Computed values

Sr₂NF in Fd3̄m, (001) surface plane, 13.2 Å film by HSE06 → calculated direct gap E_g,dir 1.698 eV
Mg2Pd3Zn in P4/mmm by r²SCAN → unit cell dimension a 2.991 Å, length of lattice vector c 10.12 Å, crystal density 7.949 g/cm³, ⟨d_NN⟩ 2.683 Å, min. internuclear distance 2.633 Å
VCdCsCl₆ in P312, neutral Xe interstitial defect (Xeᵢ), 27-atom cell by r²SCAN → total spin moment m_s of the cell 6 μ_B, largest atomic spin magnetic moment 1.812 μ_B
Co₃Rh₂ in P6̄m2 by PBEsol+DMFT → largest persistent d-electron local moment in the paramagnet 0.865 μ_B, max. d-shell μ_inst 1.676 μ_B
PdCoGe₂Si₂ in R3m, Sn substituting for Si (SnSi) (4-fold site), 1 in 8 by SG4 (remark: doubtful: it includes the strain energy of another functional's geometry) → energy of substitution 0.54 eV
ZnHgSe₂ in I4̄2d, (110) surface plane, 10.4 Å film by HLE16 → E_vac − E_CBM 5.33 eV
anti-bixbyite Mg₃N₂, Mn substituting for Mg (MnMg), 1 in 24 by PBEsol+SOC → total spin moment m_s of the cell 5 μ_B, largest atomic spin magnetic moment 4.018 μ_B, largest magnitude of the atomic orbital moment μ_L 0.001 μ_B
Pt2Si in P31m by MS-B86bl → density of states within about 0.4 eV of the Fermi energy 0.191 states/eV per atom
Tl₂SrO₂ in R3̄m, sheet, 1 layer by HSE06+D3 → calculated direct gap E_g,dir 3.087 eV
Mg6ZrSc7 in Amm2 by r²SCAN → average distance from Sc to its 12 nearest neighbors 3.233 Å
triclinic CaGe₂O₅, C substituting for O (CO) (site 4 of 5), 10% C by r²SCAN → total spin moment m_s of the cell 2 μ_B
LuPO₄ in I4₁/a, (001) surface plane, 8.2 Å film by HISS → calculated direct gap E_g,dir 7.590 eV [experimental value: bulk LuPO4 (I41/amd): optical gap 8.6 eV (host exciton creation energy)]
Mn₇Zr₆ in R3̄m, (101̄1) surface plane, 12.5 Å film by MACE-MPA-0 (machine-learned potential) → surface energy per unit area 1.88 J m-2
Mg3TiRh4 in R-3m, (11-20) surface, 4.3 Å film by PET-MAD-S 1.6 (machine-learned potential) → surface energy per unit area 1.87 J m-2
OsCoV₂ in P4/mmm by OFR2 → density of states within about 0.4 eV of the Fermi energy 0.822 states/eV per atom, spin polarization P close to the Fermi level 40.91 %, largest atomic spin magnetic moment 1.391 μ_B
Sn5Se6 in C2/m by PBEsol → compression modulus 44 GPa
Pt₄Fe in I4/m, (100) surface plane, 6.1 Å film by HSE06 → total magnetic moment per atom 1.05 Bohr magnetons per atom
LiNbO3-type MgTiO3 in R3c, H substituting for O, 1 in 24 by optB88-vdW (remark: doubtful: it includes the strain energy of another functional's geometry) → energy of substitution 5.47 eV
alpha-Pt₃Nb by MS-B86bl → density of states within about 0.2 eV of the Fermi energy 0.601 states/eV per atom
TaLaO₄ in I4₁/a by HSE06 → calculated direct gap E_g,dir 6.436 eV
GaCa₂GeAs in P2₁/m, (010) surface plane, 8.3 Å film by r²SCAN+D3(BJ) → calculated direct gap E_g,dir 0.192 eV
HfTi5Rh8In2 in P2/m by HSE06 (remark: doubtful: it includes the strain energy of another functional's geometry) → formation energy from the elements -0.94 eV/atom
zircon-type VScO₄ by HSE06 → volume 11.7 Å³ per atom [experimental value: volume 11.79 Å³/atom (296 K, diffraction)]
GaHg₂CsTe₄ in I222, (001) surface plane, 4.7 Å film by r²SCAN → E_vac − E_CBM 3.04 eV
Zn₂AgSc in Fm3̄m, (110) surface plane, 9.0 Å film by HSE06 (remark: doubtful: it includes the strain energy of another functional's geometry) → surface energy per unit area 1.17 J m-2
Ti₅C₄N in R3̄m, P substituting for C (PC) (site 2 of 2), 1 in 16 by PBEsol → density of states within about 0.4 eV of the Fermi energy 0.261 states/eV per atom
AlGa₂NAs₂ in Cm, neutral As vacancy (VAs) (next to 1 Al and 3 Ga), 36-atom cell, from the pure elements by PBEsol → defect formation enthalpy ΔH_f 2.66 eV
Bi₂AuPd₃Sb₆ in R3̄, neutral Bi on the Au site (BiAu), 48-atom cell by HSE06 → density of states within about 0.4 eV of the Fermi energy 0.357 states/eV per atom
Cr3Si-type AlNb₃, W substituting for Al (WAl), 1 in 8 by OFR2 → density of states within about 0.4 eV of the Fermi energy 1.137 states/eV per atom
MgBa₂P₂ in Cmc2₁, neutral Ba vacancy (VBa) (9-fold site), 30-atom cell by r²SCAN+D3(BJ)-ATM (remark: doubtful: the moment doesn't fit the electron count, so bands are partly filled on this k-mesh) → total spin moment m_s of the cell 1.833 μ_B, largest atomic spin magnetic moment 0.364 μ_B
Zn₃PdBa₄ in Pmm2, neutral Pd vacancy (VPd), 32-atom cell by WC → density of states within about 0.4 eV of the Fermi energy 0.811 states/eV per atom
NiLa₅Te₂ in Pbam, (100) surface plane, 4.0 Å film by HSE06 → workfunction 2.65 eV